First-principles data

Within r2SCAN0, Re2P in Pnma is found to have a V/N of 13 Å^3/atom. Experimentally, Re2P (Pnma) has a volume of 13.62 Å³/atom (diffraction).

Within r2SCAN+rVV10, ZrSnS3 in Pnma is found to have a highest zone-centre mode frequency (LO/TO splitting included) of 339 1/cm.

Within HISS, monoclinic Mo4Y2O15 in P21/c, no. 14 (at the r2SCAN geometry) is found to have a calculated direct band gap of 5.56 eV.

CeVO4 in I41/amd was studied in revPBE+D3, where its C33 equals 268 GPa, its C44 equals 38.8 GPa and its C66 equals 9.6 GPa.

rhombohedral InNaSe2 in R-3m, no. 166 was studied in r2SCAN+rVV10, where its calculated direct band gap equals 1.73 eV.

MgO (magnesium oxide) was studied in vdW-DF-cx, where its V/N equals 9 Å^3/atom. In the lab, it shows a volume of 9.34 Å³/atom (296 K, diffraction).

Within r2SCAN0, forsterite (Mg2SiO4) in Pnma (on the r2SCAN structure) is found to have a calculated direct band gap of 7.91 eV. As measured, Mg2SiO4 (Pnma) has a band gap of 7.8 eV (forsterite).

Within optB88-vdW, rhombohedral TiF3 in R-3c is found to have a calculated E_gap of 0.0 eV.